DFT results

Sn5CdO6, freestanding sheet; TPSS (remark: doubtful); ionization energy 4.78 eV
Ga2PtZr6 in P-62m, #189; SevenNet-0 (machine-learned potential); bulk modulus K 101 GPa
Al2Ti4CO in P-3m1, #164; SCAN; theoretical band gap Eg 0.00 eV
NaLiTaNbO6 in R3, -2.4% biaxial strain in the (0001) plane; DFT-PBE; volume 11.3 Å³/atom
TiSrO2Se in Pmm2, #25; DFT-r2SCAN (remark: without LO-TO splitting); highest optical phonon frequency at Γ 787 1/cm
Co4AgPdSn2 in R3m; DFT-PBEsol; ΔEf 0.16 eV/atom
tantalum pentoxide in Cmmm, #65, +0.75% biaxial strain parallel to (001); PET-MAD-S 1.6 (machine-learned potential); volume 14.0 Å³/atom; vs observed: unstrained Ta2O5 (Pmmm): volume = 12.73 Å³/atom (diffraction)
HfSnSi2O8 in P2/m, #10, Pm chemical order, 67% hetero-pairs; MACE-MPA-0 (machine-learned potential); volume 10.2 Å³/atom
ScGaN2 in P-4m2, +1.5% uniaxial strain along [100]; GW (G0W0@PBEsol); theoretical band gap Eg 2.92 eV
GaBNP in P-6m2, #187; r²SCAN+D3(BJ); ΔEf -0.14 eV/atom
chalcopyrite copper aluminum disulfide in I-42d, #122, +2% [100] uniaxial strain, lateral dimensions fixed; revPBE+D3(BJ); electron effective mass m* 0.20 m_e; vs observed: unstrained CuAlS2 (I-42d): electron mass = 0.12 m_e (single crystal, exciton reflectivity analysis)
alpha-CsReO4 in I41/amd; DFT-PBE; volume 23.4 Å³/atom
silica in I41/amd, #141; PBEsol+D3; volume 8.6 Å³/atom; vs observed: SiO2 (P3121): volume = 12.58 Å³/atom (diffraction)
epsilon-indium sulfide, +0.8% biaxial strain parallel to (0001); MACE-MPA-0 (machine-learned potential); volume 22.8 Å³/atom; vs observed: unstrained In2S3 (R-3c): volume = 21.83 Å³/atom (diffraction)
Zr5CN4 in R-3m, #166; revPBE (remark: doubtful: it includes the strain energy of another functional's geometry); ΔEf -1.48 eV/atom
RuCo5 in Amm2, -1.5% biaxial strain in the (100) plane; DFT-PBEsol (remark: doubtful); elastic strain energy 8.730 meV atom⁻¹
Mo3TiS8 in P-6m2; rev-vdW-DF2; mean density of states in a window of roughly ±0.4 eV centred on EF 0.151 states/eV per atom
ordered LiGa0.5Al1.5 in Pmmm, #47; DFT-PBE; volume 17.8 Å³/atom
HgCdSeTe in P3m1, #156; PBE+D3(BJ); volume 32.2 Å³/atom
Sr2BaCl6 in P-6, #174, -1.5% biaxial strain parallel to (0001); DFT-PBEsol; volume 25.3 Å³/atom
ordered In2S2.5Se0.5 in C2, #5, +0.8% biaxial strain parallel to (010); r²SCAN+D4; theoretical smallest direct gap 0.579 eV
SrK2H2Br2 in P4/mmm, #123; MACE-MPA-0+D3(BJ) (machine-learned potential); volume 31.5 Å³/atom
LiTl in Fd-3m, on the lattice of LiCd; DFT-PBEsol; mean density of states in a window of roughly ±0.2 eV centred on EF 0.166 states/eV per atom; C11 66.68 GPa; C12 71.99 GPa; C44 28.67 GPa
ZnCdSSe in P3m1, #156, +2% biaxial strain parallel to (0001); DFT-PBE; lowest Γ-point phonon frequency excluding acoustic modes (imaginary reported as negative) 47.62 1/cm
ordered InP0.8As0.2 in Cm, #8; PET-OMAD-S (machine-learned potential); polycrystalline shear modulus in the Voigt-Reuss-Hill approximation 30.32 GPa; Hill-averaged Young's modulus 78.35 GPa; isotropic Poisson ratio (VRH) 0.292; estimated Vickers hardness (empirical correlation) 4.579 GPa; longitudinal sound velocity vl (polycrystalline) 4.568 km/s; transverse acoustic velocity vT in polycrystalline form 2.476 km/s
NbScSi4 in F222, #22; DFT-PBEsol; cell parameter a 4.910 Å; lattice constant b 8.402 Å; cell length c 8.752 Å; density 4.603 g cm⁻³; average distance from each atom to its closest neighbor 2.589 Å
Ti2ZrN3 in P-3m1, #164, P-3m1 chemical order, 33% hetero-pairs; DFT-PBEsol; cell parameter a 3.061 Å; cell length c 7.486 Å; density 6.258 g cm⁻³; average distance from each atom to its closest neighbor 2.145 Å
trigonal kalsilite (AlKSiO4); DFT-r2SCAN; theoretical smallest direct gap 5.219 eV
2H-CuScO2 in P63/mmc, on the lattice of CuInO2; MACE-MPA-0 (machine-learned potential) (remark: without LO-TO splitting); highest optical phonon frequency at Γ 620 1/cm
rutile titanium dioxide, -3% biaxial strain parallel to (001); PW91; lowest Γ-point phonon frequency excluding acoustic modes (imaginary reported as negative) 56.84 1/cm
SnSi2O6 in C222, #21; BLYP; theoretical band gap Eg 3.35 eV
SnMo3Se8 in Pmm2, #25; rev-vdW-DF2; mean density of states in a window of roughly ±0.4 eV centred on EF 0.271 states/eV per atom